Calculated properties

We ran DFT-r2SCAN on Ca2AgIn7 in P-4m2 and found that its mean atomic volume is 26.7 Å³/atom. We ran DFT-r2SCAN on TiTaMoCo in F-43m and found that its cobalt 3d occupation number per atom is 7.8 and its cobalt 3d band centre (filled states only, Fermi level at zero) is -2.32 eV. We ran DFT-r2SCAN on K$_3$SiF$_7$ in P4/mbm and found that its ΔE$_f$ is -3.33 eV/atom. When Mn5Cr3O16 in Cm is calculated with r2SCAN+U shifted to the HSE06 gap, the n(0) is 2.55, the high-frequency dielectric constant ε$_∞$ is 6.52, the optical constant n at 589 nm is 2.79, the birefringence in the long-wavelength limit is 0.174, the birefringence at a wavelength of 589 nm is 0.251 and the threshold energy for direct absorption of 1 per micrometer is 2.36 eV. We ran r2SCAN+rVV10 on C39H32CuIOP2 in P1 and found that its abs(C$_Q$) for O is 10.2 MHz, its highest ν$_{NQR}$(O) is 2.82 MHz, its V$_{zz}$ at the I nucleus is 26.5 ×10²¹ V/m², its electric field gradient asymmetry η at the iodine nucleus is 0.36, its abs(C$_Q$) for I is 442 MHz and its highest ν$_{NQR}$(I) is 129 MHz. When AcAlNpO$_6$ in P312 is calculated with DFT-r2SCAN, the electron effective mass m$_n$* (density of states) is 13 m₀, the N$_c$ at 300 K is 1.2e+21 per cm³, the energy separation to the next conduction band of the same spin is 0.03 eV, the absolute energy difference between the majority- and minority-spin conduction band edges is 0.15 eV, the hole effective mass is 22 m₀ and the density of states effective mass of holes is 12 m₀. When NbRuTe in R$\bar{3}$m is calculated with r2SCAN+rVV10, the ε$_2$ at 3 eV excluding the intraband (Drude) term is 18 and the ε$_2$ at 5 eV excluding the intraband (Drude) term is 17. When CuAl$_2$S$_4$ in P$\bar{4}$2m is calculated with DFT-r2SCAN, the net magnetization is 0.082 T and the degree of spin polarisation at the Fermi energy is -85 %. We ran DFT-r2SCAN on ordered Hf$_2$FeAs$_{0.5}$P$_{0.5}$ in Pm and found that its Fermi-level density of states g(E$_F$) in the presence of SOC is 0.41 per eV per atom. We ran DFT-r2SCAN on SrCaCuS$_3$ in Cmcm and found that its mean atomic volume is 22.6 Å³/atom. When NaPa$_2$UO$_8$ in F222 is calculated with DFT-r2SCAN, the nearest-neighbour bond length d(U–O) is 2.16 Å, the nearest-neighbour bond length d(Pa–O) is 2.22 Å and the nearest-neighbour bond length d(Na–O) is 2.41 Å. We ran r2SCAN shifted to the HSE06 gap on BaHf$_{15}$O$_{31}$ in P1 and found that its threshold energy for direct absorption of 1 per micrometer is 5.71 eV, its computed optical absorption onset relative to E$_g$ is 0.10 eV, its threshold energy for direct absorption of 10 per micrometer is 6.35 eV, its α at 589 nm (direct transitions only) is 0.00 per μm and its ideal solar cell efficiency η (thickness L = 0.5 μm, direct absorption) is 0.0 %. When 1T-titanium disulfide in P$\bar{3}$m1 is calculated with r2SCAN+rVV10, the mean atomic volume is 19.3 Å³/atom. When it is measured, the volume is 18.96 Å³/atom (diffraction). We ran r2SCAN+rVV10 on BaPtCuBi$_2$ in P2$_1$/m and found that its color coordinate L* is 71, its color coordinate a* is -1, its b* value is -1 and its metric chroma C*$_{ab}$ is 1. When TaW$_3$ in Cm is calculated with DFT-r2SCAN, the mean atomic volume is 16.3 Å³/atom. When Ti$_6$FeSi$_2$ in P$\bar{6}$2m is calculated with DFT-r2SCAN, the V$_{zz}$ at the Fe nucleus is 8.95 ×10²¹ V/m², the electric field gradient asymmetry η at the iron nucleus is 0.00, the V$_{zz}$ at the Si nucleus is 4.87 ×10²¹ V/m² and the electric field gradient asymmetry η at the silicon nucleus is 0.01.